DFT results

Sc2Ge2S5 (space group P-3m1)
functional: rev-vdW-DF2
lattice constant a: 3.760 Å
lattice constant c: 15.18 Å
density: 3.534 g/cm³
mean distance to the nearest neighbour: 2.597 Å
mean spacing of the layers: 15.18 Å

Al1 As3 Ga3 P1 (space group #38)
functional: DFT-PBE
lattice constant a: 4.022 Å
lattice constant b: 8.039 Å
lattice constant c: 11.36 Å

Ga3 In1 N4 (space group #156), oxygen replacing nitrogen (O_N) (site 1 of 4), 6.25% O-doped
functional: DFT-PBEsol
lattice constant a: 3.270 Å
lattice constant c: 10.77 Å
mean distance from the doped site to its 4 nearest neighbours: 2.057 Å
change in volume per atom: 0.916 %

Li2 Mo1 O6 Ti1 (space group #146), zinc replacing lithium (Zn_Li) (6-fold site), 12.5% Zn-doped
functional: DFT-PBE
lattice constant a: 5.113 Å
lattice constant c: 13.78 Å
mean distance from the doped site to its 6 nearest neighbours: 2.132 Å
change in volume per atom: 0.358 %

wurtzite ZnO (space group #186)
functional: DFT-PBE
lattice constant a: 3.287 Å
lattice constant c: 5.306 Å
density: 5.444 g/cm³
mean distance to the nearest neighbour: 2.003 Å
shortest distance between two atoms: 2.003 Å
measured: a = 3.25, c = 5.207 Å (wurtzite, synchrotron powder XRD), density 5.67 g/cm³ (298 K)

Br1 In1 O1 (space group #59), sulfur replacing bromine (S_Br), 12.5% S-doped
functional: r2SCAN+D3(BJ)
lattice constant a: 3.637 Å
lattice constant b: 4.060 Å
lattice constant c: 8.620 Å
mean distance from the doped site to its 2 nearest neighbours: 2.576 Å
change in volume per atom: -0.783 %

Ge2 Hf1 S2 Zr1 (space group #99)
functional: DFT-r2SCAN
lattice constant a: 3.623 Å
lattice constant c: 8.013 Å

Mo1 Se1 Te1 (space group #187), chromium replacing molybdenum (Cr_Mo) (next to 6 Se), on 1 of 8 sublattice sites
functional: rev-vdW-DF2
remark: doubtful
lattice constant a: 3.408 Å
lattice constant c: 13.50 Å
mean distance from the doped site to its 6 nearest neighbours: 2.491 Å
change in volume per atom: -0.802 %

Hf1 O8 Zr3 (space group #25), vanadium replacing zirconium (site 2 of 2), on 1 of 6 sublattice sites
functional: DFT-PBE
lattice constant a: 3.584 Å
lattice constant b: 7.227 Å
lattice constant c: 5.294 Å
mean distance from the doped site to its 4 nearest neighbours: 1.844 Å
change in volume per atom: -0.721 %

Mo1 S4 W1 (space group #187), arsenic replacing sulfur (As_S) (next to 3 W), 6.25% As doping, -3% biaxial strain in the (0001) plane
functional: PBE+D3(BJ)
lattice constant a: 3.056 Å
lattice constant c: 12.23 Å
mean distance from the doped site to its 3 nearest neighbours: 2.566 Å
change in volume per atom: 0.074 %

Ge1 Sb2 Se4 (space group #166)
functional: DFT-PBEsol
lattice constant a: 3.852 Å
lattice constant c: 38.28 Å

Mo4 S7 Se1 (space group #8)
functional: PBE+D3(BJ)
lattice constant a: 24.99 Å
lattice constant b: 3.165 Å
lattice constant c: 5.479 Å
β of the conventional cell: 102.6 °